DFT results

Formula	Space group	Case	Functional	Remark	Result	experiment
Sc4BiSb3S4	I4mm	-	PET-OMat-S (machine-learned potential)	-	lowest zone-center optical phonon frequency (negative if imaginary) 46.23 cm^-1	-
tetragonal InCaSr2N	#123	-	LAK	-	V/N 28.6 Å³/atom	-
monoclinic lead(IV) oxide	#12	+2% uniaxial strain along [010]	PET-OMat-S (machine-learned potential)	-	V/N 15.7 Å³/atom	unstrained PbO2 (P42/mnm): volume 13.88 Å³/atom (diffraction)
Au2Al2SeS3	P1	-	RPA@r²SCAN	-	E_f -0.86 eV per atom	-
rhombohedral HfSc2PbO6	#146	-	r²SCAN	-	m_h* (harmonic average over directions) 6.681 m0	-
cubic VAg3Se4	#215	-	PBEsol	doubtful	effective mass of electrons 3.60 m0	-
Sn7GeAs8Se8	P2	-	r²SCAN+D3(BJ)	doubtful	m_h* (harmonic average over directions) 0.586 m0	-
RuRh3Ga4	P4/mmm	-	r²SCAN	-	ρ_ab (phonon-limited, 300 K) 10.05 μΩ cm; phonon-induced electrical resistivity in the c direction at 300 K 10.34 μΩ cm; e-ph coupling constant 0.249; mean free path of electrons at 300 K 21.62 nm	-
orthorhombic ZnMgO2	#65	+1% biaxial strain in the (001) plane	HSE06	-	calculated direct band gap 3.798 eV	ZnMgO2 (alloy, P63mc): band gap 4.5 eV (film)
trigonal HgZnSeTe	#156	-1.5% biaxial strain in the (001) plane	PET-OMAD-S (machine-learned potential)	without LO-TO splitting	maximum zone-center phonon frequency (no LO-TO splitting) 216 cm^-1	-
tetragonal Sn2BiKO6	#99	-	HSE06	-	calculated direct band gap 3.530 eV	-
Si2CGe	Fmm2	-0.8% uniaxial strain along [001]	MACE-MPA-0 (machine-learned potential)	-	V/N 16.2 Å³/atom	-